crystal	space group	case	theory	remark	cell volume per atom [Å³ per atom]	experiment
Hg₅LiO₃F₅	R3m, No. 160	-	vdW-DF2	-	17.3	-
TaRuRhCo	Pmmm	at 7.5 GPa	r2SCAN+rVV10	-	13.2	-
TiLaO₂S	P4/mmm, No. 123	-	PW91	-	15.4	-
HfSe₂	P6₃/mmc, No. 194	at 2 GPa	DFT-LDA	-	22.3	-
AlInAsP	Pmm2, No. 25	-	GGA-PBE	-	25.2	-
nevskite (BiSe)	P3̄m1, No. 164	+0.8% biaxial strain in the (0001) plane	PBE+D3(BJ)	-	29.2	unstrained BiSe (Fm-3m): volume 26.87 Å³/atom (diffraction)
SnSi₅C₆	Cm, No. 8	-2.4% biaxial strain in the (001) plane	GFN1-xTB (tight binding)	-	11.2	-
Cu₃PSb	P3m1, No. 156	at 2 GPa	PET-OMat-S (machine-learned potential)	-	16.2	-
TiTa₂ZrSi₄	Pmm2, No. 25	-	MACE-MPA-0 (machine-learned potential)	-	16.0	-
AlZn	Cm, No. 8	-0.5% biaxial strain in the (001) plane	GGA-PBE	-	15.8	-
CdGeAs₂	R3m, No. 160	at 12 GPa	DFT-LDA	-	21.9	-
GeCSi₆	Pm, No. 6	-4.5% biaxial strain in the (001) plane	GGA-PBE	-	17.0	-
Ti2TaPd3Si3	Amm2	-	MACE-MPA-0 (machine-learned potential)	-	14.9	-
cubic BiNa₃	-	-	r²SCAN	-	27.5	-
AlTi₃	P6₃/mmc, No. 194	-	PET-OMat-S (machine-learned potential)	-	16.7	volume 16.72 Å³/atom (300 K, diffraction)
Ti₂ZrPb₃O₉	P4mm, No. 99	-	SevenNet-l3i5 (machine-learned potential)	doubtful: it relaxed to a cell whose proportions differ from the given one's by over 8%	14.5	-
Ga7N2P5	R3m	+1% biaxial strain in the (0001) plane	GGA-PBEsol	-	17.8	-
InGaAlAs3	Cm	-	PET-OMAD-S (machine-learned potential)	-	24.5	-
Ag3Cu3Sn2	Pm	+2% uniaxial strain along [001]	GGA-PBE	-	17.2	-
hexagonal MnNiGe	P63/mmc	-1.5% uniaxial strain along [1-100]	GGA-PBE	-	12.6	-
WZrN₂	R3̄m, No. 166	-	PET-OMAD-S (machine-learned potential)	-	10.7	-
MgSn3	P63/mmc	-	PBE+D3(BJ)	-	24.9	-
NbLi₂AsO₆	R3, No. 146	-	GGA-PBE	-	10.8	-
HfZrCN	Pm	+1% uniaxial strain along [010]	PET-OMat-S (machine-learned potential)	-	12.4	-
In₂AsSb	P4mm, No. 99	started as P4mm	PBE+rVV10L	-	26.2	-
zincblende HfC	-	+1.2% uniaxial strain along [111]	SevenNet-l3i5+D3(BJ) (machine-learned potential)	-	15.8	-
PbTaS₂	P6₃/mmc, No. 194	-	r²SCAN	-	22.0	-
paraelectric hexagonal MnYO₃	P6₃/mmc, No. 194	-	GGA-PBE	-	12.7	MnYO3 (P63cm): volume 12.41 Å³/atom (293 K, diffraction)
Pt4GeSi3	Cmc21	-	GGA-PBEsol	-	15.3	-
CaF2-type NiSi₂	-	-	vdW-DF-cx	-	13.4	volume 13.17 Å³/atom (diffraction)
AlGaCu₂O₄	P3̄m1, No. 164	-	GGA-PBE	-	10.8	-
LaYAl2O6	P-3m1	-	SevenNet-0 (machine-learned potential)	-	12.9	-